Computed values

Formula & Space group & System & Method & Result & experimental value \\
\hline
Ge2 Hf1 Si2 Ti1 & F222, no. 22 & (110) face, 8.7 Å slab & PBEsol & DOS within ~0.2 eV of E_F 0.545 states/eV per atom & - \\
Hf5 N6 Zr1 & P2/m, no. 10 & carbon-on-nitrogen substitution (site 1 of 4), doped with 16.7% carbon & SCAN & DOS within ~0.4 eV of E_F 0.266 states/eV per atom & - \\
As1 Ba1 F1 Zn1 & P4/nmm, no. 129 & aluminum-on-zinc substitution, doped with 12.5% aluminum & PBEsol & calculated E_gap (HOMO-LUMO) 0.000 eV & - \\
lanthanum aluminium oxide (LaAlO3) & I4/mcm, no. 140 & - & PET-OMat-S (machine-learned potential) & average volume per atom 11.1 A^3/atom & LaAlO3 (Pm-3m): volume 11.08 Å³/atom (diffraction) \\
Al3 As1 P2 & P3m1, no. 156 & - & PBEsol & average volume per atom 21.3 A^3/atom & - \\
Au3 Cu1 Pd2 Sb1 Si3 & Pm, no. 6 & - & PET-OMat-S (machine-learned potential) & highest Γ-point phonon frequency of the simulation cell 369.3 cm⁻¹ & - \\
trigermanium tetranitride (Ge3N4) & I-43d, no. 220 & - & AM05 & mean electronic dielectric constant ε_∞ 5.830; long-wavelength refractive index n_∞ averaged over polarisation directions 2.414; linear birefringence (e-ray index minus o-ray index) 0.000 & Ge3N4 (Fd-3m): refractive index 2.4 (Brillouin scattering combined with laser ultrasonics) \\
Al4PAs2Sb & Pm & neutral As vacancy (site 2 of 2), 32-atom cell & PBE & calculated E_gap (HOMO-LUMO) 0.000 eV & - \\